Calculated properties

Within PBEsol, the (001) surface of MgCdO2 (space group Pmmn) (12.8 Å film) is found to have a calculated lowest direct bandgap of 0.749 eV. BSe (space group R3m) was studied in HISS, where its calculated lowest direct bandgap equals 4.560 eV and its direction-averaged hole mass mh (harmonic mean) equals 0.645 mₑ. Ba5Bi2O2 (space group C2/m, No. 12) was studied in MS0, where its calculated lowest direct bandgap equals 1.161 eV. Within r2SCAN+D3(BJ), an ultrathin sheet of HfSeTe (space group Pm, No. 6) (2 layers thick) (remark: doubtful: the gap is so narrow that the bands may be crossed or inverted) is found to have a calculated lowest direct bandgap of 0.117 eV. Within HSE06, SnPtO4(010) (space group Cmmm, No. 65) (d_slab = 6.6 Å) is found to have a calculated lowest direct bandgap of 1.303 eV. Zr3TiSe8 (space group R-3m, No. 166) was studied in r2SCAN, where its calculated lowest direct bandgap equals 0.272 eV. Within HSE12s, KHI2(100) (space group I4/mcm, No. 140) (d_slab = 11.8 Å) is found to have a calculated lowest direct bandgap of 4.789 eV. Within LDA, LiAlSe2 (space group Pna21, No. 33) is found to have a calculated lowest direct bandgap of 2.932 eV. When it is measured, the band gap is 3.6 eV (powder, optical band gap).